Mn<sub>2</sub>PCl in #166 by PBEsol (remark: not the ground state) → computed band gap 0.00 eV
ordered In<sub>0.5</sub>Ga<sub>0.5</sub>AlO<sub>3</sub> in #146, -1% isotropic strain within the (0001) plane by LDA → computed band gap 2.93 eV
strontium aluminum niobate (Sr<sub>2</sub>AlNbO<sub>6</sub>) in #123 by HSE06@PBE → computed band gap 2.49 eV
Ga4As3Bi in Pmm2, +0.75% biaxial strain in the (001) plane by RPBE → computed band gap 0.00 eV
α-germanium(IV) nitride, -1.6% isotropic strain within the (0001) plane by HSE06@PBE → computed band gap 4.02 eV
rocksalt tin(II) sulfide in #225 by HSE06 → computed band gap 0.00 eV; vs measured: SnS (phase not stated): band gap = 1.11 eV (single crystal, 77 K, indirect, infrared transmission)
Cu<sub>2</sub>H<sub>2</sub>OS in #6 by HSEsol → computed band gap 1.32 eV
Zn<sub>3</sub>S<sub>2</sub>Se in #119 by HSE06@PBE → computed band gap 2.93 eV
ordered AlSe<sub>0.5</sub>S<sub>0.5</sub>, nanosheet, at the lattice parameters of Ga<sub>2</sub>SeS by PBEsol → computed band gap 1.93 eV
ordered Ba<sub>0.5</sub>Sr<sub>0.5</sub>TiO<sub>3</sub> in #123 by HSE06 → computed band gap 3.20 eV; vs measured: Ba0.5Sr0.5TiO3 (alloy, Pm-3m): optical gap = 3.2 eV (film, spin-coated at 8000 rpm on Si(100), annealed 850 C, reflectance Tauc plot)
ordered W<sub>0.5</sub>Mo<sub>0.5</sub>N in #25, -2.4% uniaxial deformation along [001] by PBEsol → computed band gap 0.00 eV
ordered W<sub>0.75</sub>Mo<sub>0.25</sub>S<sub>1.5</sub>Se<sub>0.5</sub> in #156, -1.5% uniaxial deformation along [11-20] by PBE+D3(BJ) → computed band gap 0.74 eV
ordered In<sub>0.25</sub>Ga<sub>0.75</sub>Se in #156 by revTPSS → computed band gap 0.71 eV
cubic perovskite SrNbO<sub>3</sub> in #221, -1.5% isotropic strain within the (110) plane by PBE → computed band gap 0.00 eV
Zn<sub>2</sub>CdO<sub>3</sub> in #36 by HSE06@PBE → computed band gap 1.83 eV
CdC<sub>2</sub>Se<sub>2</sub> in #7 by PBEsol+D3(BJ) → computed band gap 0.00 eV
LaBiAl<sub>2</sub>O<sub>6</sub> in #121, +1.5% isotropic strain within the (001) plane by optB88-vdW → computed band gap 2.45 eV
CsAuCuCl<sub>3</sub> in #40 by PBEsol+U → computed band gap 1.43 eV
ordered In<sub>0.5</sub>Ga<sub>0.5</sub>As<sub>0.5</sub>Sb<sub>0.5</sub> in #156, under biaxial strain of -3.6% in the (0001) plane, other dimensions fixed by PBE+D3 → computed band gap 0.00 eV
ordered Ge<sub>0.5</sub>Si<sub>0.5</sub>C in #186 by GW (G₀W₀@PBE) → computed band gap 3.04 eV
In2PSb in P-4m2, +2.4% shear strain between [100] and [001] by LDA → computed band gap 0.00 eV
InAl<sub>2</sub>AsSb<sub>2</sub> in #156, at the lattice parameters of GaAl<sub>2</sub>AsSb<sub>2</sub> by revPBE (remark: doubtful: so small a gap may close between the k-points) → computed band gap 0.03 eV
AgCuHgI4 in P222 by r2SCAN+D4 → computed band gap 0.77 eV
L11 NiCu in #166 by revTPSS → computed band gap 0.00 eV
ordered InTe<sub>0.25</sub>Se<sub>0.25</sub>S<sub>0.5</sub> in #156, 25% unlike-species pairs, P3m1 ordering by LDA (remark: doubtful: the gap is so narrow that the bands may be crossed or inverted) → computed band gap 0.02 eV
ordered W<sub>0.5</sub>Mo<sub>0.5</sub>Se<sub>0.5</sub>Te<sub>1.5</sub> in #156, under biaxial strain of -2.4% in the (0001) plane, other dimensions fixed by rev-vdW-DF2 → computed band gap 0.61 eV
ScZnInO4 in R3m, +2% biaxial strain in the (0001) plane by LDA → computed band gap 1.47 eV
KCrBr<sub>3</sub> in #221 by PBEsol → computed band gap 0.00 eV
ordered GaTe<sub>0.25</sub>Se<sub>0.75</sub> in #156, -1.5% uniaxial deformation along [1-100] by MS2 → computed band gap 0.67 eV
Al2CS in R3m, +1% uniaxial strain along [1-100], other dimensions held by PBE → computed band gap 0.91 eV
rock-salt RbH in Fm-3m by r2SCAN → computed band gap 3.32 eV; vs measured: optical gap = 4.91 eV (at an unstated temperature, by optical transmission)
yttrium monoaluminate (YAlO<sub>3</sub>) in #167, at 2.5 GPa by optB88-vdW → computed band gap 5.20 eV